Computed values

## V$_{4}$Si$_{2}$CN (No. 164)
DFT (PBEsol) results
bulk modulus: 221 GPa

## VCl$_{3}$ (No. 12)
r²SCAN+D3(BJ) results
atomic volume: 22.6 Å³/atom
measured: VCl3 (R-3): volume 22.62 Å³/atom (diffraction)